DFT results

Within RPBE, Ti2CO (R-3m) is found to have a density of states within about 0.2 eV of the Fermi level of 0.417 states/eV per atom.
The (100) surface of TiMo (Cmmm) (7.9 Å film) was studied in DFT-PBE, where its calculated band gap equals 0.0 eV.
A (110) slab of rutile TiO2 (P4_2/mnm) (6.5 Å slab) was studied in DFT-PBEsol, where its calculated band gap equals 2.4 eV. When bulk TiO2 (rutile, P42/mnm) is measured, the band gap is 3.02 eV.
In substituting for Mg in Mg3ZnO4 (Pm-3m) (1 in 12) was studied in DFT-r2SCAN, where its lattice constant a equals 4.284 Å, its mean distance from the doped site to its 6 nearest neighbours equals 2.221 Å and its change in volume per atom equals 4.430 %.
A (110) slab of Si (C2/m) (H-capped slab of thickness 6.5 Å) was studied in PET-OMAD-S (machine-learned potential), where its surface energy relative to the bulk and H2 molecules equals 0.094 J/m².
Within DFT-r2SCAN, GeCSi6 (R3) (remark: doubtful: the reference from which the result counts may be unsound) is found to have an energy of mixing from GeSi3 and CSi3 in the R-3 structure of 140.3 meV/atom.
A (0001) slab of RuCo2 intermetallic (P-3m1) (18.3 Å slab) was studied in DFT (LDA) (remark: not the ground state), where its density of states at the Fermi level equals 1.526 states/eV per atom, its spin polarisation near the Fermi level equals -20.18 % and its largest spin moment on one atom equals 1.321 μB.
Within DFT-PBEsol, N substituting for As (site 5 of 6) in In7GaAs8 (Pmm2) (1 in 16) is found to have a substitution energy of 1.5 eV.
2H-CuGaO2 (P6_3/mmc) was studied in HSEsol, where its calculated smallest direct gap equals 3.770 eV. Measurements on CuGaO2 (Pna21) find an optical gap of 1.47 eV (at an unstated temperature, by diffuse reflectance, on a powder).
A (001)-oriented slab of Mo2Fe intermetallic (slab thickness ca. 13 Å, Miller indices {110} referred to the underlying cubic lattice) was studied in optB86b-vdW, where its density of states within about 0.2 eV of the Fermi level equals 0.936 states/eV per atom, its spin polarisation near the Fermi level equals 2.62 % and its largest spin moment on one atom equals 2.172 μB.
N substituting for C in Nb4C2PS (P-6m2) (under +2.4% of biaxial strain in the (0001) plane, 1 in 8) was studied in DFT-PBE (remark: doubtful), where its substitution energy equals -0.2 eV.
A (10-11) slab of Co2Ni2Cu intermetallic (R-3m) (4.2 Å slab) was studied in MACE-MPA-0 (machine-learned potential), where its surface energy equals 2.3 J/m2.